Computed values

## CdTi$_2$C (#166)
DFT-LDA results
volume: 14.1 Å³/atom

## ordered Mo$_{0.5}$W$_{0.5}$N (#187), m/n superlattice, m = 3, n = 3
DFT (r2SCAN) results
volume: 10.2 Å³/atom

## Cu3Sn (P63/mmc)
SCAN+rVV10 results
volume: 13.7 Å³/atom
experiment: Cu3Sn (Cmcm): volume 14.29 Å³/atom (293 K, diffraction)

## CaZnP (#12)
DFT (PBEsol) results
volume: 20.5 Å³/atom

## ordered SnZn$_{0.5}$Cd$_{0.5}$Te$_2$ (#156), m/n superlattice, m = 2, n = 2
optPBE-vdW results
volume: 37.1 Å³/atom

## SnPbO$_2$ (#6), m/n superlattice, m = 3, n = 3
r²SCAN+rVV10 results
volume: 18.7 Å³/atom

## AgAu6In (P-6m2)
PET-MAD-S 1.6 (machine-learned potential) results
volume: 18.2 Å³/atom

## MoPdNi$_2$Ge$_2$ (#99)
DFT (r2SCAN) results
volume: 13.6 Å³/atom